Simulation summary

We ran GGA-PBEsol on Ga5AlN3As3 [P3m1] (ε_biax = -2.4% in the (0001) plane) and found that its V/N is 15.9 Å³ per atom.
We ran SevenNet-l3i5 (machine-learned potential) on Ag2CaSnO4 [P2/m] and found that its V/N is 14.3 Å³ per atom.
We ran N12 on Sn4C2TeSe [P-6m2] (remark: doubtful: it relaxed to a cell whose proportions differ from the given one's by over 8%) and found that its V/N is 19.4 Å³ per atom.
We ran HSE06 hybrid DFT on CoPdAu2In [P3m1] (-1% [0001] uniaxial strain) and found that its V/N is 18.4 Å³ per atom.
When Be3CdHg3S7 [R3m] (-1% [0001] uniaxial strain) is calculated with GGA-PBEsol, the V/N is 20.1 Å³ per atom.
We ran PET-OMat-S (machine-learned potential) on Ni2Ag2In5Bi [P3m1] (P = 1 GPa) and found that its V/N is 21.4 Å³ per atom.
We ran GGA-PBEsol on Sr3Cr2O8 [R-3m] and found that its V/N is 13.6 Å³ per atom. Experiment gives it a volume of 13.89 Å³/atom (diffraction).
When Ti3PtSi4 [Pm] (-0.75% [001] uniaxial strain) is calculated with r2SCAN meta-GGA, the V/N is 14.7 Å³ per atom.
We ran EAM (force field) on NiCuAl2 [Imm2] (ε_biax = +3% in the (001) plane) (remark: doubtful: it relaxed to a cell whose proportions differ from the given one's by over 8%) and found that its V/N is 14.4 Å³ per atom.
We ran OFR2 on KLuO2 [P63/mmc] (P = 10 GPa) and found that its V/N is 13.7 Å³ per atom.
We ran r2SCAN meta-GGA on Nb4VB6 [Cmmm] and found that its V/N is 10.5 Å³ per atom.
When Rb2LiNF6 [Fm-3m] is calculated with r2SCAN meta-GGA, the V/N is 12.9 Å³ per atom.
We ran rev-vdW-DF2 on ZrSHCl [R3m] and found that its V/N is 16.7 Å³ per atom.
When SnZr3S4Se4 [P3m1] is calculated with r2SCAN+D3(BJ), the V/N is 24.5 Å³ per atom.
When Ca6MoWO12 [R-3] is calculated with PET-OMAD-S (machine-learned potential), the V/N is 13.6 Å³ per atom.
When Tl2NbO3F [I4mm] (-1.5% [100] uniaxial strain) is calculated with LAK, the V/N is 17.5 Å³ per atom.
When As2Se3 [Pnma] is calculated with r2SCAN+D3(BJ), the V/N is 24.7 Å³ per atom. Experimentally, As2Se3 (P21/c) has a volume of 25.62 Å³/atom (diffraction).
We ran GGA-PBEsol on AgSnTlS3 [Cmcm] (ε_biax = +1.6% in the (001) plane) and found that its V/N is 23.0 Å³ per atom.
We ran PET-OMat-S (machine-learned potential) on PdPt6Sn4 [P3m1] and found that its V/N is 18.4 Å³ per atom.
When InPbIO6 [P312] is calculated with MACE-MPA-0 (machine-learned potential), the V/N is 15.7 Å³ per atom.
We ran PET-OMat-S (machine-learned potential) on GdYP2 [R-3m] and found that its V/N is 23.2 Å³ per atom.
We ran SevenNet-0 (machine-learned potential) on Nb2W2CN2 [Imm2] and found that its V/N is 11.9 Å³ per atom.
We ran r2SCAN+D3(BJ) on Ta2PdS6 [C2/m] (-0.75% biaxial strain in the (001) plane) and found that its V/N is 19.1 Å³ per atom. Measurements on unstrained Ta2PdS6 (C2/m) find a volume of 19.25 Å³/atom (diffraction).
When CoNi5Si3 [I-4m2] is calculated with PET-OMat-S (machine-learned potential), the V/N is 12.4 Å³ per atom.